{"compound": "LaO8Sb3", "space_group": "Cm, monoclinic", "method": "DFT-PBEsol", "average electron effective mass [m0]": 1.44}
{"compound": "fluorite-type SrCl2", "space_group": "Fm-3m", "method": "DFT-r2SCAN", "atomic volume [Å^3/atom]": 28.5, "experimental value": "volume = 28.23 Å³/atom (diffraction)"}
{"compound": "AsCr", "space_group": "P6_3/mmc, hexagonal", "method": "DFT-r2SCAN", "magnetization M [μB/atom]": 1.52, "experimental value": "AsCr (zincblende, F-43m): saturation moment per atom = 1.5 μB (film, 300 K, epitaxial on GaAs(001), field in plane, SQUID magnetometry)"}
{"compound": "MoSeTe", "space_group": "P6_3mc, hexagonal", "method": "MACE-MPA-0+D3(BJ) (machine-learned potential)", "remark": "without LO-TO splitting", "top zone-centre optical mode [cm-1]": 305}
{"compound": "Fe7Mo", "space_group": "Im-3m, cubic", "method": "DFT-PBEsol", "remark": "doubtful", "volumetric mass density [g/cc]": 8.856, "⟨d_NN⟩ [Å]": 2.456, "cell parameter a [Å]": 5.673, "average nearest-neighbor distance at the 8-coordinate Mo site [Å]": 2.456}
{"compound": "CuNi2", "space_group": "I4/mmm, tetragonal", "system": "+1% (001) biaxial strain", "method": "MEAM (force field)", "atomic volume [Å^3/atom]": 11.3}
{"compound": "orthorhombic CuO2Sr", "system": "-1% (001) biaxial strain", "method": "PET-OMAD-S (machine-learned potential)", "energy relative to the unstrained structure [meV/atom]": 1.654, "mean in-plane normal stress in the tension-positive convention [GPa]": -1.966}
{"compound": "CGe2Si2Sn", "space_group": "Cm, monoclinic", "system": "+1.2% (001) biaxial strain", "method": "DFT-PBE", "computed bandgap energy [eV]": 0.00}
{"compound": "NaLiTaNbO6", "space_group": "R3", "method": "SevenNet-l3i5 (machine-learned potential)", "atomic volume [Å^3/atom]": 11.9}
{"compound": "FeS2TaTe2", "space_group": "P-6m2, hexagonal", "method": "SCAN", "average DOS within approximately ±0.2 eV of the Fermi level [states/eV per atom]": 0.789, "spin polarization near the Fermi level [%]": -21.23, "largest on-site spin moment [μ_B]": 2.462}
{"compound": "AsSSbTe2", "system": "atomically thin sheet, in-plane strain: -1%, biaxial", "method": "DFT-PBE", "computed lowest direct bandgap [eV]": 0.979}
{"compound": "O1-NiO2", "space_group": "P-3m1, trigonal", "system": "+1% (0001) biaxial strain", "method": "DFT-r2SCAN", "computed lowest direct bandgap [eV]": 1.356}
{"compound": "As3In4P", "space_group": "P-43m, cubic", "system": "-0.8% [111] uniaxial strain", "method": "DFT-r2SCAN", "atomic volume [Å^3/atom]": 27.7}
{"compound": "GaIn2P3", "space_group": "C222_1, orthorhombic", "method": "MACE-MPA-0 (machine-learned potential)", "formation energy per atom [eV atom⁻¹]": -0.29}
{"compound": "Cu5EuKPd5", "space_group": "Cmm2, orthorhombic", "system": "+0.75% (001) biaxial strain", "method": "DFT-PBEsol", "remark": "doubtful", "average DOS within approximately ±0.4 eV of the Fermi level [states/eV per atom]": 0.739, "spin polarization near the Fermi level [%]": 54.32}
{"compound": "CoTe2Zn", "space_group": "R-3m, rhombohedral", "method": "WC", "computed bandgap energy [eV]": 0.00}